DFT results

- brannerite-type ZnV2O6: PET-MAD-S 1.6 (machine-learned potential) atomic volume 11.0 A^3/atom; vs measured: ZnV2O6 (C2): volume 11.07 Å³/atom (diffraction)
- Ag3Pd2Sn in C2, at 7.5 GPa: r²SCAN atomic volume 16.2 A^3/atom
- K5AuBi2 in R-3m: HSE atomic volume 39.2 A^3/atom
- CaAg2 in Imma: GGA-PBEsol atomic volume 22.3 A^3/atom; vs measured: volume 23.05 Å³/atom (diffraction)